Computed values

BaCuAs [P6₃/mmc]; r2SCAN + spin-orbit coupling (remark: The undoped crystal's own electrons and holes change the coefficient by 10 μV/K or more up to 10²⁰ per cm³ at 300 K, up to 10²⁰ at 600 K and up to 10²⁰ at 900 K, and the second set's often at heavier doping and lower temperature too. Those values, of which some even have their sign reversed, hang on the overlap, and on giving electrons and holes the same relaxation time. r2SCAN can close a real gap. HSE06 gives these bands a gap of 0.10 eV); undoped Seebeck coefficient at 900 K: 8 μV K⁻¹
MnNi₂Pt [P4/mmm]; r2SCAN + spin-orbit coupling; MAE/V: -0.32 MJ/m³; magneto-crystalline anisotropy energy E_MCA: -0.034 meV per magnetic atom
chalcopyrite CuGaS₂, on the r2SCAN structure; G0W0@r2SCAN, plus r2SCAN's shift by spin-orbit coupling; calculated smallest direct band-gap energy Eg,dir: 2.15 eV [lab value: band gap 2.43 eV (chalcopyrite)]
Fe₈GaGe₂ [Immm]; r2SCAN + spin-orbit coupling; orbital magnetic moment of germanium with spins along c: -0.002 μ_B